DFT results

Task: estimate the optB86b-vdW result for nitrosyl fluoride (P2_12_12_1, No. 19).
Answer: atomic volume 14.5 Å^3/atom

Q: What does r2SCAN give for ScTi4N4 (I4/m)?
A: The atomic volume is 10.9 Å^3/atom.

Q: What does r2SCAN give for TaWMo (Fmm2, No. 42)?
A: The atomic volume is 16.4 Å^3/atom.

Task: estimate the r2SCAN+rVV10 result for lead sulphide (Pnma, No. 62).
Answer: atomic volume 26.2 Å^3/atom
As measured, PbS (Fm-3m) has a volume of 26.15 Å³/atom (diffraction).

Q: What does r2SCAN+U give for Sr12Co10O27 (P1, No. 1)?
A: The atomic volume is 13.7 Å^3/atom.

Q: What does r2SCAN give for LaSc4Ag5 (P4/mmm)?
A: The atomic volume is 21.2 Å^3/atom.

Q: What does r2SCAN give for Li8Mg (I4/mmm, No. 139)?
A: The atomic volume is 20.8 Å^3/atom.

Q: What does PBEsol give for ZrMo3N4 (Pm-3m, No. 221)?
A: The atomic volume is 10.3 Å^3/atom.